First-principles data

PBEsol gives Sr2AlNbO6 (Fm-3m) (+2% biaxial strain in the (001) plane) a V/N of 12.0 A^3/atom.
MACE-MPA-0 (machine-learned potential) predicts that Ni₄Pd₃Co (P4/mmm) has a V/N of 12.7 A^3/atom.
HSE06 predicts that FeLiBr₄ (Cmmm) has a V/N of 27.6 A^3/atom.
HISS predicts that Ta3Mn3Ir3Al2Tl (Imm2) (-2.25% biaxial strain in the (001) plane) has a V/N of 14.2 A^3/atom.
HSE06 predicts that Cr₄MnCdSe₈ (F-43m) has a V/N of 22.2 A^3/atom.
HSE06 predicts that Pd₂LaBaP₂ (P-3m1) (at 1.5 GPa) has a V/N of 22.2 A^3/atom.
PBEsol gives AuBa (P6₃/mmc) a V/N of 33.3 A^3/atom. In experiments on AuBa (Pnma), the volume is 32.83 Å³/atom (diffraction).
r2SCAN predicts that CaCuSi3 (I4mm) has a V/N of 16.8 A^3/atom.
HSE12s gives La₃CdO (Pm-3m) (-1% strain applied along the [110] axis) a V/N of 26.4 A^3/atom.
rev-vdW-DF2 gives InLuY₂Mg₂ (P-3m1) a V/N of 26.1 A^3/atom.
r2SCAN gives PdSi (P4/nmm) a V/N of 14.2 A^3/atom. As measured, PdSi (Pnma) has a volume of 14.65 Å³/atom (diffraction).
SCAN predicts that SnPtMn₂ (F-43m) (remark: not the ground state) has a V/N of 16.1 A^3/atom.
LDA gives ZrWSi (P-62m) a V/N of 16.2 A^3/atom.
r2SCAN+D3(BJ) predicts that GaInS₃ (Cmc2₁) (-1% strain applied along the [100] axis) has a V/N of 22.2 A^3/atom.
WC predicts that zinc blende GaN (F-43m) (+0.75% strain applied along the [111] axis) has a V/N of 11.5 A^3/atom. Experiment gives unstrained GaN (P63mc) a volume of 11.52 Å³/atom (diffraction).
rVV10 predicts that Ga₂Sc₃YN₆ (P2/m) has a V/N of 11.9 A^3/atom.
MACE-MPA-0 (machine-learned potential) predicts that SbPO₄ (Cmcm) has a V/N of 15.0 A^3/atom.
PBEsol predicts that InNbO4 (Pnc2) has a V/N of 12.1 A^3/atom. Measurements on InNbO4 (P2/c) find a volume of 11.96 Å³/atom (diffraction).
r2SCAN gives YTlSe2 (R-3m) a V/N of 29.1 A^3/atom.
r2SCAN predicts that PtGeSi (P4/nmm) has a V/N of 17.1 A^3/atom.
r2SCAN gives Pb₃PtSeTe₃ (R3m) a V/N of 29.6 A^3/atom.
HSE06 predicts that In4S2Te3Se (P1) (-1% biaxial strain in the (010) plane) has a V/N of 32.8 A^3/atom.
r2SCAN gives BiPO4 (Cmcm) (at 2 GPa) a V/N of 13.1 A^3/atom. When BiPO4 (P21/m) at ambient pressure is measured, the volume is 13.44 Å³/atom (diffraction).
BEEF-vdW predicts that Ga₃Ni₃Ir₃Mg₂Li (Imm2) has a V/N of 13.5 A^3/atom.
HSE06 gives SnS₂ (Fd-3m) a V/N of 23.6 A^3/atom.
PBEsol0 gives Bi₄As₂SeS₃ (Cm) a V/N of 25.4 A^3/atom.
r2SCAN predicts that Pd₂SrGe₂ (I4/mmm) has a V/N of 19.9 A^3/atom.
PBEsol gives Fe₂LaGe₂ (I4/mmm) (+0.8% strain applied along the [100] axis) a V/N of 16.7 A^3/atom.
PBEsol gives Na₂Rb₂SeTe (P4mm) a V/N of 33.3 A^3/atom.
r2SCAN+D3(BJ) gives WNbS2Se2 (Amm2) a V/N of 19.9 A^3/atom.
r2SCAN predicts that Al₂GaAs₂Sb (I-4m2) (at 3 GPa) has a V/N of 24.0 A^3/atom.
r2SCAN predicts that Zn₂AgI₅ (P1) (at 1.5 GPa) has a V/N of 33.8 A^3/atom.